DFT results

Formula; Space group; System; measured; Method; Remark; Result
Ti₂SiC; P4/mmm, #123; -; -; SevenNet-l3i5 (machine-learned potential); -; volume 13.6 Å³ per atom
ZnCrF6; R-3; -1.2% uniaxial strain along [0001]; -; PBEsol; -; volume 12.1 Å³ per atom
Rb₂Mg₂PBi; P4mm, #99; -; -; PBEsol; -; "elastic constant C13 12.41 GPa; elastic constant C33 31.00 GPa; elastic constant C44 10.91 GPa; Poisson's ratio (Hill average) 0.221; longitudinal speed of sound in a polycrystal 3.221 km/s; transverse speed of sound in a polycrystal 1.927 km/s"
MgGa2SiN4; I-42m; at 9 GPa; -; r2SCAN; -; theoretical smallest direct gap 3.884 eV
Sr₂ScNbO₆; Fm-3m, #225; lattice parameters set to Ba₂ScNbO₆ values; -; MACE-MPA-0 (machine-learned potential); -; lowest optical phonon at the zone centre (negative if imaginary) -130.9 cm⁻¹
PdFeOTe; P4/nmm, #129; -1% axial strain in the [110] direction; -; r2SCAN; doubtful: it relaxed to a cell whose proportions differ from the given one's by over 8%; net magnetic moment 1.08 μB per atom
CoPt8; I4/mmm; -; -; EAM (force field); -; bulk modulus 288 GPa
Sr₂FeTaO₆; Fm-3m, #225; -; -; HSE06; not the ground state; "lattice constant a 7.946 Å; density 6.727 g/cm³; mean distance to the nearest neighbour 2.142 Å"
HgCdSTe; R3m; -; -; HSE06; -; theoretical band gap 0.00 eV
Zr₆ScGa₂C₃; C2/m, #12; -; -; r2SCAN+D3(BJ)-ATM; -; formation energy -0.70 eV per atom
Pt4S2Se5Te; P3m1; +1.5% biaxial strain in the (0001) plane, other dimensions held; -; r2SCAN+D3(BJ); -; lowest optical phonon at the zone centre (negative if imaginary) 18.98 cm⁻¹
CsCl-type FeV; -; -1% equibiaxial strain in (001); unstrained FeV (Pm-3m): volume = 12.32 Å³/atom (diffraction); LDA; -; volume 11.0 Å³ per atom
ZrTaSnS₆; P3m1, #156; -; -; vdW-DF-cx; -; density of states within about 0.2 eV of the Fermi level 0.286 states/eV per atom
ordered GeAs₀.₇₅P₀.₂₅; I4mm, #107; -; -; LDA; -; volume 18.9 Å³ per atom
YGa2AlN4; Pmm2; -; -; SevenNet-0 (machine-learned potential); without LO-TO splitting; highest zone-center phonon frequency 685 cm⁻¹
Mo₂CuRuNi₂Ga₂; C222, #21; -; -; LDA; doubtful: it includes the strain energy of another functional's geometry; formation energy -0.07 eV per atom